Computed values

formula; symmetry; system; method; remark; result; experiment
Cd4TeSeS2; I-42m, tetragonal; -; derived from AMSET without the carriers' screening of phonons (r2SCAN's bands fitted to HSE06's, with spin-orbit coupling), and from the phonons' Boltzmann equation (r2SCAN+rVV10); -; zT_max (n-type, 300 K, calculated κ_lat) 0.0178; -
K2SO3; P-3m1, trigonal; -; r2SCAN's bands fitted to HSE06's (with spin-orbit coupling); -; bandgap of the input band structure (HSE06 with SOC) 6.37 eV; -
KGd2CuSe4; Cmcm, orthorhombic; -; Meep, on r2SCAN with the gap of HSE06; -; "wire-grid polarisation extinction ratio for 365 nm light 9.0 dB; 365 nm transmittance as a wire-grid polarizer 82 %"; -
EuYSi4N7; P6_3mc, hexagonal; (10-13) facet; DFT (r2SCAN); may be polar; γ_surf 2.00 J/m^2; -
Ag2BiO3; Pnn2, orthorhombic; -; DFT (r2SCAN); -; V/N 15.2 Å3/atom; volume = 15.10 Å³/atom (diffraction)
PbNiF6; R-3; -; hybrid DFT (HSE06); -; "theoretical min. direct gap 2.93 eV; theoretical band gap in the presence of spin-orbit coupling 2.93 eV"; -
Sc3InS6; C2/c, monoclinic; temperature: 900, bands: hse06, carriers: holes, doping: 19; AMSET without the carriers' screening of phonons (r2SCAN's bands fitted to HSE06's, with spin-orbit coupling); -; "AMSET-calculated hole mobility μ_h at 900 K 3 cm² V⁻¹ s⁻¹; AMSET hole mobility along the second-best axis at 900 K 2 cm² V⁻¹ s⁻¹; Fröhlich scattering fraction for holes in the impurity-free crystal at 900 K 97 %; hole POP scattering rate at 900 K (undoped crystal) 489.4 per ps; hole mobility at p = 10¹⁹ cm⁻³ and 900 K (AMSET) 2 cm² V⁻¹ s⁻¹; σ (p = 10¹⁹ cm⁻³, 900 K, AMSET) 4 S/cm"; -
Te2SO7; Pmn21; -; G0W0 from r2SCAN, before the exciton; -; theoretical G0W0 band gap without excitonic effects 5.78 eV; -
Ca4In2N; I41/amd; -; DFT (r2SCAN); -; formation energy -0.80 eV per atom; -
LuAl3C3; Pbca, orthorhombic; temperature: 300; Boltzmann equation in r2SCAN; -; "mean relative phonon linewidth at 300 K (r2SCAN) 4.9 %; wave-like tunneling fraction of the lattice thermal conductivity at 300 K from the Boltzmann transport equation with r2SCAN 12.25 %"; -
Ti2GaN MAX phase; -; -; r2SCAN+rVV10; -; "hyperbolic bandwidth 0.00 eV; chroma C* 4; L* value 79; a* (+ red, − green) -4; b* 1; smallest eigenvalue of the plasma frequency tensor 3.63 eV"; -
MnTiO3-I; -; start: HSE06; G0W0 from HSE06; -; "G0W0 quasiparticle band gap with an HSE06 starting point 4.19 eV; smallest same-spin direct gap from G0W0 on top of HSE06 4.25 eV; CBM spin splitting ΔE_CBM (G₀W₀/HSE06) 0.00 eV; energy separation between spin-up and spin-down valence band maxima from one-shot GW on HSE06 0.00 eV"; -
Mg2ZnS3; Cc; -; DFT (r2SCAN); -; highest principal lattice thermal conductivity (LTC) at 300 K from an r2SCAN phonon BTE calculation 13.97 W m-1 K-1; -
MgPt2Ge; Pnma, orthorhombic; -; r2SCAN+rVV10; -; V/N 16.4 Å3/atom; -
Ba3Mn2TiO9; R-3m; -; r2SCAN+U; -; density 5.95 g/cm3; -
Rb3GaO3; C2/m, monoclinic; (11-1) facet; DFT (r2SCAN); -; γ_surf 0.31 J/m^2; -
Tl2Cu2SnTe4; Ibam, orthorhombic; (100) facet; DFT (r2SCAN); -; γ_surf 0.18 J/m^2; -
YRh3P; I4mm, tetragonal; -; phonons alone in r2SCAN, at 300 K; -; "electron mean free path at 300 K 7.0 nm; phonon-limited electrical resistivity at 300 K 26.56 micro-ohm cm"; -
VNiGe; Pnma, orthorhombic; -; DFT (r2SCAN); -; compression modulus 156 GPa; -
TaMn2; P6_3/mmc, hexagonal; -; DFT (r2SCAN); -; "density 11.30 g/cm3; signed distance to the hull of all other phases (positive above) -8 meV/atom; cohesive energy per atom 4.90 eV per atom; density of states at the Fermi energy 0.78 per eV per atom"; -
Lu3Mn3Ga2Si; P-62m, hexagonal; (0001) facet; DFT (r2SCAN); -; γ_surf 1.68 J/m^2; -
ZrTa5C5; C2/m, monoclinic; -; DFT (r2SCAN); -; "density 13.03 g/cm3; signed distance to the hull of all other phases (positive above) 41 meV/atom; cohesive energy per atom 8.30 eV per atom; density of states at the Fermi energy 0.29 per eV per atom"; -
Na4PbBi3; Pmma, orthorhombic; -; r2SCAN+rVV10; -; theoretical energy gap 0.00 eV; -
Nb4NiGe; P4/mcc, tetragonal; -; r2SCAN+rVV10, from the optical spectrum; -; free-carrier plasma energy 2.55 eV; -